DFT results

At the r²SCAN level, LiAg3Te2 (P21/c, monoclinic) shows a mean atomic volume of 22.8 Å^3/atom.

According to r2SCAN+rVV10, ZnGaIO6 (P321, trigonal) has a mean atomic volume of 10.5 Å^3/atom.

According to r²SCAN, Zr8B5AsN4 (P63/mmc, hexagonal) has a mean atomic volume of 12.6 Å^3/atom.

According to r²SCAN, NaCaZnSiC6 (P3m1) has a mean atomic volume of 13.8 Å^3/atom.

According to r²SCAN, Ca2ThMoO4(PO4)2 (I41/amd, tetragonal) has a mean atomic volume of 13.3 Å^3/atom.

At the r2SCAN+rVV10 level, GeSi2O6 (Pnma, orthorhombic) shows a mean atomic volume of 8.5 Å^3/atom.

At the HSE06 level, B1 PbSe shows a mean atomic volume of 29.4 Å^3/atom. In the lab, PbSe (Fm-3m) shows a volume of 28.45 Å³/atom (120 K, diffraction).

At the r2SCAN+U level, SrLa15Ni8O24F16 (P1) shows a mean atomic volume of 13.4 Å^3/atom.

According to HSE06, Ba3BiBO3 (P63/mmc) has a mean atomic volume of 25.2 Å^3/atom.

At the HSE06 level, BaNH (Pnna, orthorhombic) shows a mean atomic volume of 16.9 Å^3/atom.

According to r2SCAN+rVV10, AlNbBr8 (Cmcm, orthorhombic) has a mean atomic volume of 31.6 Å^3/atom.

According to r²SCAN, AcRhGe3 (Pm-3n, cubic) has a mean atomic volume of 20.4 Å^3/atom.

At the r2SCAN+rVV10 level, Cu2MgGeSe4 (I-4, tetragonal) shows a mean atomic volume of 22.3 Å^3/atom.

According to r²SCAN, Zr4Pt13Au3 (Pmm2, orthorhombic) has a mean atomic volume of 16.4 Å^3/atom.

At the r²SCAN level, LiCu3Co6O12 (P-31m, trigonal) shows a mean atomic volume of 9.7 Å^3/atom.

According to r²SCAN, CoHf2N4 (Fd-3m, cubic) has a mean atomic volume of 12.2 Å^3/atom.

According to r2SCAN+rVV10, CrSiTe3 (R-3) has a mean atomic volume of 27.9 Å^3/atom.

According to r²SCAN, Zn5Ga16Sn3Sb24 (P2) has a mean atomic volume of 29.4 Å^3/atom.

At the r²SCAN level, Ta3Ru8Al5 (I4/mmm, tetragonal) shows a mean atomic volume of 14.2 Å^3/atom.

According to HSE06, La3ThW6O24 (P-1, triclinic) has a mean atomic volume of 15.1 Å^3/atom.

According to r²SCAN, LiZr2O3 (P63/mcm, hexagonal) has a mean atomic volume of 10.9 Å^3/atom.

According to r²SCAN, H8Si9C4O15F6 (P1, triclinic) has a mean atomic volume of 13.3 Å^3/atom.

At the r²SCAN level, DyBO3 (R-3c, rhombohedral) shows a mean atomic volume of 11.9 Å^3/atom.

At the r²SCAN level, SrCo2F6 (Cm, monoclinic) shows a mean atomic volume of 13.9 Å^3/atom.

At the r²SCAN level, Pt2AlGe (Pmc21, orthorhombic) shows a mean atomic volume of 15.9 Å^3/atom.

According to r²SCAN, L12-ordered CuAu3 has a mean atomic volume of 16.1 Å^3/atom. As measured, it has a volume of 15.76 Å³/atom (diffraction).

According to r²SCAN, TiO2 (C2/m, monoclinic) has a mean atomic volume of 12.9 Å^3/atom. In experiments on TiO2 (P42/mnm), the volume is 10.41 Å³/atom (diffraction).

At the r²SCAN level, CsZr8Ga2Si4As2 (Cmmm, orthorhombic) shows a mean atomic volume of 20.4 Å^3/atom.

According to r2SCAN+rVV10, In (P4/mmm, tetragonal) has a mean atomic volume of 27.4 Å^3/atom. Experiment gives In (I4/mmm) a volume of 26.02 Å³/atom (diffraction).

At the PBEsol level, Y2TeSe (R3m, rhombohedral) shows a mean atomic volume of 25.5 Å^3/atom.

According to r2SCAN+rVV10, AgGa5Se8 (P-4, tetragonal) has a mean atomic volume of 24.3 Å^3/atom.

According to HSEsol, LiBeGa4As5 (I-4) has a mean atomic volume of 19.9 Å^3/atom.